DFT results

Task: estimate the DFT (PBEsol) result for neodymium oxybromide (space group Cmme) (uniaxially strained by -0.75% along [100]).
Answer: lattice constant a 5.605 Å, lattice constant b 5.590 Å, lattice constant c 7.570 Å, density 6.725 g/cm³, mean distance to the nearest neighbour 2.596 Å and shortest distance from O to its first shell of neighbours 2.307 Å

Q: What does DFT (PBE) give for hafnium monosilicide (space group P6₃/mmc) (external pressure of 3 GPa)?
A: The lattice constant a is 3.696 Å, the lattice constant c is 6.636 Å, the density is 8.737 g/cm³, the mean distance to the nearest neighbour is 2.703 Å, the shortest distance from Hf to its first shell of neighbours is 2.703 Å and the longest distance from Hf to its first shell of neighbours is 2.703 Å.
In the lab, HfSi (FeB type, Pnma) at ambient pressure shows a density of 10.27 g/cm³.

Q: What does DFT (PBEsol) give for magnesium germanium nitride (space group P2₁/c) ((010) plane strained biaxially by +2%)?
A: The lattice constant a is 5.649 Å, the lattice constant b is 6.391 Å, the lattice constant c is 5.652 Å, the density is 4.069 g/cm³, the mean distance to the nearest neighbour is 1.926 Å and the shortest distance from N to its first shell of neighbours is 1.890 Å.
When unstrained MgGeN2 (Pna21) is measured, the density is 4.41 g/cm³ (X-ray density, X-ray powder diffraction).

Task: estimate the DFT (PBE) result for ScGa₃Al₂N₆ (scandium gallium aluminum nitride) (space group P3m1) (external pressure of 4 GPa).
Answer: lattice constant a 3.206 Å, lattice constant c 15.61 Å, density 4.686 g/cm³, mean distance to the nearest neighbour 1.936 Å, shortest distance from Ga to its first shell of neighbours 1.950 Å and longest distance from Ga to its first shell of neighbours 1.975 Å

Q: What does DFT (PBE) give for Ti2MoAlC2 (space group P63mc) (at 7.5 GPa)?
A: The lattice constant a is 3.013 Å, the lattice constant c is 18.30 Å, the density is 5.599 g/cm³, the mean distance to the nearest neighbour is 2.199 Å, the shortest distance from Al to its first shell of neighbours is 2.763 Å and the longest distance from Al to its first shell of neighbours is 3.013 Å.

Q: What does DFT (PBE) give for double perovskite Ba₂MoO₆Zn?
A: The lattice constant a is 8.180 Å, the density is 6.456 g/cm³ and the mean distance to the nearest neighbour is 2.150 Å.
In the lab, it shows a = 8.103 Å.

Task: estimate the DFT (PBEsol) result for CrMnV₂O₇ (chromium manganese vanadium oxide) (space group C2).
Answer: lattice constant a 6.162 Å, lattice constant b 8.503 Å, lattice constant c 5.011 Å, density 4.147 g/cm³, mean distance to the nearest neighbour 1.798 Å and β of the conventional cell 101.9 °

Q: What does DFT (PBEsol) give for Mn2SiTeO7 (space group Cm)?
A: The lattice constant a is 6.320 Å, the lattice constant b is 8.139 Å, the lattice constant c is 5.070 Å, the density is 4.819 g/cm³, the mean distance to the nearest neighbour is 1.813 Å and the β of the conventional cell is 93.66 °.

Q: What does DFT (PBEsol) give for ordered Cd₀.₅Zn₀.₅S (space group P3m1) ((112̄0) plane strained biaxially by +4.5%)?
A: The lattice constant a is 4.035 Å, the lattice constant c is 27.31 Å, the density is 4.361 g/cm³, the mean distance to the nearest neighbour is 2.425 Å, the shortest distance from Zn to its first shell of neighbours is 2.372 Å and the longest distance from Zn to its first shell of neighbours is 2.466 Å.

Task: estimate the DFT (PBEsol) result for lithium niobite (LiNbO₂) ((0001) plane strained biaxially by +3%).
Answer: lattice constant a 2.978 Å, lattice constant c 10.29 Å, density 5.541 g/cm³, mean distance to the nearest neighbour 2.145 Å, shortest distance from Li to its first shell of neighbours 2.144 Å and longest distance from Li to its first shell of neighbours 2.144 Å
In experiments on unstrained LiNbO2 (hexagonal, P63/mmc), a = 2.906, c = 10.447 Å (X-ray powder diffraction).

Q: What does DFT (PBEsol) give for the Rh-Cu compound RhCu (space group P6̄m2) ((0001) plane strained biaxially by +1%)?
A: The lattice constant a is 2.650 Å, the lattice constant c is 4.229 Å, the density is 10.74 g/cm³, the mean distance to the nearest neighbour is 2.610 Å, the shortest distance from Rh to its first shell of neighbours is 2.610 Å and the longest distance from Rh to its first shell of neighbours is 2.650 Å.

Task: estimate the PBE+U result for CaV₂Al₂O₇ (calcium vanadium aluminum oxide) (space group C2/c).
Answer: lattice constant a 13.84 Å, lattice constant b 9.491 Å, lattice constant c 5.456 Å and β of the conventional cell 110.7 °

Q: What does r2SCAN meta-GGA give for Ga4ScAlN6 (space group Cm) (-3.6% uniaxial strain along [001])?
A: The lattice constant a is 11.91 Å, the lattice constant b is 3.249 Å, the lattice constant c is 7.357 Å, the density is 5.226 g/cm³, the mean distance to the nearest neighbour is 1.927 Å and the shortest distance from Al to its first shell of neighbours is 1.873 Å.

Task: estimate the DFT (PBE) result for GaI₃O₉ (space group P6₃) ((0001) plane strained biaxially by +1.2%).
Answer: lattice constant a 9.327 Å, lattice constant c 5.391 Å, density 4.861 g/cm³, mean distance to the nearest neighbour 1.850 Å, shortest distance from Ga to its first shell of neighbours 2.010 Å and longest distance from Ga to its first shell of neighbours 2.021 Å
Measurements on unstrained GaI3O9 (P63) find a = 9.092, c = 5.286 Å (290 K, X-ray structure refinement).

Q: What does DFT (PBEsol) give for Cd₃Hg₃S₄Se₂ (space group Cm) (uniaxially strained by -1.6% along [100])?
A: The lattice constant a is 21.53 Å, the lattice constant b is 4.239 Å, the lattice constant c is 6.870 Å, the density is 6.489 g/cm³, the mean distance to the nearest neighbour is 2.547 Å and the shortest distance from Se to its first shell of neighbours is 2.614 Å.

Q: What does DFT (PBE) give for Ta₂V₃Si (tantalum vanadium silicide) (space group P6₃/mmc)?
A: The lattice constant a is 4.945 Å and the lattice constant c is 8.371 Å.

Task: estimate the DFT (PBEsol) result for MgZn₂O₃ (magnesium zinc oxide) (space group P3m1).
Answer: lattice constant a 3.231 Å, lattice constant c 7.868 Å, density 4.741 g/cm³ and mean distance to the nearest neighbour 1.970 Å

Q: What does DFT (PBEsol) give for HfSnS4 (space group Cmmm)?
A: The lattice constant a is 8.457 Å, the lattice constant b is 8.591 Å, the lattice constant c is 3.724 Å, the density is 5.223 g/cm³, the mean distance to the nearest neighbour is 2.501 Å and the shortest distance from S to its first shell of neighbours is 2.496 Å.

Q: What does DFT (PBE) give for Li₂FeCoP₂ (lithium iron cobalt phosphide) (space group P4̄m2) ((001) plane strained biaxially by +1%)?
A: The lattice constant a is 3.710 Å, the lattice constant c is 5.802 Å, the density is 3.963 g/cm³, the mean distance to the nearest neighbour is 2.343 Å, the shortest distance from Li to its first shell of neighbours is 2.593 Å and the longest distance from Li to its first shell of neighbours is 2.736 Å.

Task: estimate the PBE+U result for Na2Mn2Ga2O7 (space group P-3m1).
Answer: lattice constant a 5.891 Å and lattice constant c 8.284 Å

Q: What does DFT (PBE) give for Ta2Ni21B6 (space group Fm-3m)?
A: The lattice constant a is 10.51 Å.

Q: What does PBE+U give for As₆CsNi₂O₁₈ (space group Cm)?
A: The lattice constant a is 10.75 Å, the lattice constant b is 13.95 Å, the lattice constant c is 6.591 Å and the β of the conventional cell is 109.8 °.

Q: What does r2SCAN meta-GGA give for cotunnite (lead chloride) (space group Pnma) ((010) plane strained biaxially by +0.75%)?
A: The lattice constant a is 7.717 Å, the lattice constant b is 4.517 Å, the lattice constant c is 9.232 Å, the density is 5.740 g/cm³, the mean distance to the nearest neighbour is 2.855 Å and the shortest distance from Cl to its first shell of neighbours is 2.834 Å.
As measured, PbCl2 (Pnma) has a = 7.605 Å (compiled crystal data, on the paper's own axes). As measured, unstrained PbCl2 (Pnma) has a density of 5.899 g/cm³ (273 K).

Task: estimate the DFT (PBEsol) result for Ta2AsP (space group Imm2).
Answer: lattice constant a 3.350 Å, lattice constant b 3.391 Å, lattice constant c 11.45 Å, density 11.94 g/cm³ and mean distance to the nearest neighbour 2.537 Å

Q: What does DFT (PBE) give for Co₂InSb (cobalt indium antimonide) (space group P2₁) (external pressure of 4 GPa)?
A: The lattice constant a is 4.964 Å, the lattice constant b is 4.951 Å, the lattice constant c is 5.011 Å, the density is 9.574 g/cm³ and the mean distance to the nearest neighbour is 2.539 Å.

Task: estimate the r²SCAN+rVV10 result for PtReSe2Te2 (space group Pm).
Answer: lattice constant a 5.684 Å, lattice constant b 3.577 Å, lattice constant c 6.861 Å, density 9.471 g/cm³, mean distance to the nearest neighbour 2.554 Å and β of the conventional cell 93.29 °

Q: What does r2SCAN meta-GGA give for ordered W₀.₇₅Mo₀.₂₅Ge₀.₂₅Si₁.₇₅ (space group Pmm2)?
A: The lattice constant a is 3.225 Å, the lattice constant b is 6.455 Å, the lattice constant c is 7.852 Å, the density is 9.312 g/cm³, the mean distance to the nearest neighbour is 2.587 Å and the shortest distance from W to its first shell of neighbours is 2.592 Å.

Task: estimate the PBE+U result for MnWO5 (space group P4/n).
Answer: lattice constant a 6.825 Å and lattice constant c 3.807 Å

Q: What does DFT-LDA give for BaCdPF (space group P4/nmm)?
A: The lattice constant a is 4.253 Å, the lattice constant c is 9.213 Å, the density is 5.973 g/cm³, the mean distance to the nearest neighbour is 2.624 Å, the shortest distance from Cd to its first shell of neighbours is 2.663 Å and the longest distance from Cd to its first shell of neighbours is 3.007 Å.
Experimentally, it has a = 4.33 Å (powder).

Q: What does PBE+D3(BJ) give for ordered W₀.₂₅Mo₀.₇₅S₂ (space group Pmm2) ((010) plane strained biaxially by -1.5%)?
A: The lattice constant a is 3.103 Å, the lattice constant b is 12.15 Å, the lattice constant c is 5.374 Å, the density is 5.970 g/cm³, the mean distance to the nearest neighbour is 2.391 Å and the shortest distance from W to its first shell of neighbours is 2.391 Å.

Q: What does DFT (PBEsol) give for MgNi2-type Co₂Ti (uniaxially strained by -1% along [0001])?
A: The lattice constant a is 4.653 Å, the lattice constant c is 14.96 Å, the density is 7.849 g/cm³, the mean distance to the nearest neighbour is 2.430 Å, the shortest distance from Ti to its first shell of neighbours is 2.687 Å and the longest distance from Ti to its first shell of neighbours is 2.850 Å.
Experimentally, unstrained Co2Ti (hexagonal, P63/mmc) has a = 4.725, c = 15.401 Å.

Task: estimate the DFT (PBEsol) result for a two-dimensional structure of copper aluminum ditelluride.
Answer: lattice constant a 4.044 Å, mean distance to the nearest neighbour 2.651 Å, height between the outermost atoms 3.428 Å, shortest distance from Al to its first shell of neighbours 2.651 Å and longest distance from Al to its first shell of neighbours 2.860 Å